First-principles data

Crystal  Space group  Case  Theory  Remark  Result  expt.
Nb₃VCN₃  #25  uniaxially strained by -2% along [010]  PET-OMAD-S (machine-learned potential)  -  energy relative to the unstrained cell 7.324 meV/atom; uniaxial stress, positive in tension -11.98 GPa  -
HfSTe  -  sheet, biaxial strain ε∥ = +3.6%  MACE-MPA-0 (machine-learned potential)  -  energy relative to the unstrained cell 20.21 meV/atom; mean in-plane stress, positive in tension 2.021 N/m  -
CdGe2HfO5  P3m1  -  LDA  doubtful: the gap is so narrow that the bands may be crossed or inverted  theoretical smallest direct gap 0.311 eV  -
beta-NaFeO2-type LiInSe₂  -  (010) in-plane biaxial strain of -1%  PBEsol  -  electron effective mass 0.21 electron masses  -
AlPS₄  #112  +3% (001) biaxial strain, out-of-plane dimension fixed  PBE+D3(BJ)  -  energy relative to the unstrained cell 9.286 meV/atom; mean in-plane stress, positive in tension 2.031 GPa  -
B₂NAs  #12  -  GFN1-xTB (tight binding)  -  density of states within about 0.2 eV of the Fermi level 0.118 states/eV per atom  -
TiSSe  -  sheet  PBEsol  -  density of states within about 0.2 eV of the Fermi level 0.266 states/eV per atom  -
NiAs-type MnSe  P63/mmc  -  SevenNet-l3i5 (machine-learned potential)  without LO-TO splitting  highest zone-center phonon 217 cm⁻¹  -
Al₄PAs₂Sb  #6  -  PBEsol  -  theoretical smallest direct gap 0.884 eV  -
In₂PAs  #156  uniaxially strained by -1% along [0001]  PBEsol  -  mean transverse strain 0.230 %  -
TiN  P-6m2  -  PBE  -  volume 9.9 Å³ per atom  TiN (Fm-3m): volume 9.51 Å³/atom (diffraction)
InAl₂P₃  #44  -  PBEsol  -  lattice constant a 3.960 Å; lattice constant b 11.87 Å; lattice constant c 5.600 Å; density 3.301 g/cm³; mean distance to the nearest neighbour 2.390 Å  -
Ga₂Al₂N₃Sb  #6  -  LDA  -  density of states within about 0.2 eV of the Fermi level 0.104 states/eV per atom  -
Al₂SeS  #186  -  HSE06  -  theoretical smallest direct gap 3.135 eV  -
KTiOSe  #25  (100) in-plane biaxial strain of +0.75%  PBEsol  -  magnetic moment 0.25 μB per atom  -
PdNiSi₂  #11  (001) in-plane biaxial strain of +0.75%  PBEsol  -  volume 13.4 Å³ per atom  -
Ag₃Ni₃Sn₂  #25  -  PBE  -  density 9.494 g/cm³; mean distance to the nearest neighbour 2.746 Å; lattice constant a 4.506 Å; lattice constant b 5.781 Å; lattice constant c 4.949 Å; mean distance from the Ni site to its 12 nearest neighbours 2.825 Å  -
AgPO₃  #160  -  GW (G₀W₀@PBE)  -  theoretical smallest direct gap 3.516 eV  -
BaTiTe₃  #194  -  WC  -  lowest optical phonon at the zone centre (negative if imaginary) -65.26 cm⁻¹  -
Co₂Al₅  #194  -  SevenNet-l3i5 (machine-learned potential)  -  volume 13.8 Å³ per atom  volume 13.67 Å³/atom (diffraction)
Pd₆Si₂Ge  #143  -  PBEsol  -  formation energy -0.69 eV per atom  -
TiCoBi  #216  -  mBJ  -  electron effective mass 1.89 electron masses  -
Ru₂GeSi  #4  under 4.5 GPa pressure  PBE0@PBE  doubtful: the step to a band edge, which was taken from another method's bands, may not hold here  theoretical smallest direct gap 0.895 eV  RuSi0.5Ge0.5 (alloy, P213) at ambient pressure: band gap 0.2 eV (electrical transport)
ReO3-type WO₃  -  -  RPBE  -  shear modulus (Hill average) 126.4 GPa; Young's modulus (Hill average) 320.0 GPa; elastic constant C11 600.6 GPa; elastic constant C12 40.54 GPa; elastic constant C44 69.38 GPa  -